trigonal CdMgS$_4$Zn$_2$ in #156, +1.5% uniaxial strain along [11-20]; DFT-PBE; directionally averaged hole effective mass (harmonic mean): 0.527 mₑ; E$_{strain}$: 0.937 meV per atom; uniaxial stress (tension positive): 0.928 GPa
orthorhombic Co$_2$Pd$_3$Sb$_2$ in #72; DFT-PBE; formation enthalpy: -0.2 eV per atom
MnFe3 in P4/mmm, -1% biaxial strain in the (110) plane; DFT (LDA); density of states N(E) averaged over approximately E$_F$ ± 0.2 eV: 1.284 states/eV per atom; ⟨v$_F$⟩: 2.340 10⁵ m/s; spin polarisation near the Fermi level: 47.07 %; maximum atom-resolved spin moment: 2.078 μB
cubic CoCs$_2$F$_6$In in #225; TPSS; net spin moment: 0.2 μ_B/atom
rhombohedral AgZr in #166; DFT-r2SCAN; mean atomic volume: 20 Å³/atom [lab value: AgZr (P4/nmm): volume = 19.85 Å³/atom (diffraction)]
trigonal AlInN$_2$ in #156, at 5 GPa; DFT-PBE; calculated bandgap: 1.1 eV [lab value: Al0.5In0.5N (alloy, wurtzite, P63mc): optical gap = 2.56 eV (film, sputtered on sapphire, degenerate n-type 10^20-10^21 cm-3, Burstein-Moss shifted)]
monoclinic MoTe$_8$W$_3$ in #6, at 2 GPa; rSCAN; density of states N(E) averaged over approximately E$_F$ ± 0.4 eV: 0.275 states/eV per atom
hexagonal AlO$_2$Se$_2$V in #187, at 2 GPa; PBE+D3(BJ); volume strain ε$_V$: -3.035 %
ScGaN2 in R-3m; SevenNet-0+D3(BJ) (machine-learned potential); mean atomic volume: 10 Å³/atom
hexagonal chromium monosilicide in #194, spins ferromagnetic; DFT-PBE; density of states N(E) averaged over approximately E$_F$ ± 0.4 eV: 0.733 states/eV per atom; spin polarisation near the Fermi level: 36.62 %; maximum atom-resolved spin moment: 1.923 μB
Mg3FeF8 in Cmmm, +1.8% shear strain between [010] and [100]; DFT (LDA); maximum atom-resolved spin moment: 3.528 μB
cubic AgNaO in #216, +2% biaxial strain in the (001) plane; PET-MAD-S 1.6 (machine-learned potential); E$_{strain}$: 5.364 meV per atom; avg. in-plane stress (+ = tension): 2.853 GPa
orthorhombic CO$_6$Si$_2$ in #21; AM05; effective mass of electrons: 0.55 mₑ
tetragonal palladium monosulfide in #131; DFT-PBEsol; mean atomic volume: 18 Å³/atom [lab value: PdS (P42/m): volume = 17.07 Å³/atom (diffraction)]
cubic Ag$_3$Ni in #221; DFT-PBE; ⟨v$_F$⟩: 4.971 10⁵ m/s; Voigt–Reuss–Hill shear modulus: 29.49 GPa; modulus of elasticity (Hill average): 81.20 GPa; elastic stiffness coefficient c$_{11}$: 126.2 GPa; elastic stiffness coefficient c$_{12}$: 101.8 GPa; elastic stiffness coefficient c$_{44}$: 52.47 GPa
trigonal B$_2$Ga$_3$N$_6$Sc in #156; vdW-DF-C09; density of states N(E) averaged over approximately E$_F$ ± 0.4 eV: 0.243 states/eV per atom
MgZn5STe5 in P3m1; rev-vdW-DF2; calculated E$_g$^dir: 0.553 eV
tetragonal hafnium zirconate in #119; DFT-PBE; formation enthalpy: -3.5 eV per atom
Ga5Al3N8 in P3m1, +1% uniaxial strain along [1-100], other dimensions held; DFT-PBEsol; effective mass of electrons: 0.22 mₑ
rhombohedral nickel titanium trioxide in #161; DFT-PBE; maximum atom-resolved spin moment: 1.464 μB [lab value: NiTiO3 (trigonal, R-3): ordered moment = 2.2 μB (for Ni, 4.2 K)]
rhombohedral HgMgS$_2$ in #160; DFT-PBE; calculated E$_g$^dir: 0.927 eV
Na4IrO4 in I4/m, -2.4% uniaxial strain along [110]; SevenNet-0 (machine-learned potential); mean atomic volume: 14 Å³/atom
tetragonal F$_6$KMg$_2$Rb in #123, -1.6% biaxial strain in the (001) plane; PET-OMat-S (machine-learned potential); mean atomic volume: 13 Å³/atom
orthorhombic HfO$_6$Sr$_2$Zr in #38; DFT-PBEsol (remark: doubtful); directionally averaged hole effective mass (harmonic mean): 1.335 mₑ
tetragonal SeTe$_3$Zn$_4$ in #115; WC; directionally averaged hole effective mass (harmonic mean): 0.180 mₑ
orthorhombic AlIn$_3$P$_3$Sb in #25; DFT-PBE; mean atomic volume: 27 Å³/atom
orthorhombic AlGeInLa$_2$Si in #44, +1.5% uniaxial strain along [100], other dimensions held; DFT (LDA); density of states N(E) averaged over approximately E$_F$ ± 0.2 eV: 0.239 states/eV per atom
tetragonal B$_2$C$_2$Eu in #131; PBE+U; a-axis length: 3.817 Å; unit-cell edge length c: 8.094 Å
HfAlCSi in R3m; PET-OMat-S (machine-learned potential); Voigt–Reuss–Hill shear modulus: 49.45 GPa; modulus of elasticity (Hill average): 132.9 GPa; elastic stiffness coefficient c$_{11}$: 256.8 GPa; elastic stiffness coefficient c$_{12}$: 82.80 GPa; elastic stiffness coefficient c$_{13}$: 85.88 GPa; elastic stiffness coefficient c$_{33}$: 257.5 GPa
trigonal K$_3$NaO$_8$Se$_2$; DFT-PBEsol; formation enthalpy: -1.5 eV per atom
GaAl in R-3m, -2% biaxial strain in the (0001) plane; PBE+D4 (remark: doubtful: the k-mesh, or the interpolation on it, may be too coarse); mean atomic volume: 17 Å³/atom
rhombohedral Al$_2$GaLuO$_6$ in #146; MACE-MPA-0 (machine-learned potential); formation enthalpy: -3.0 eV per atom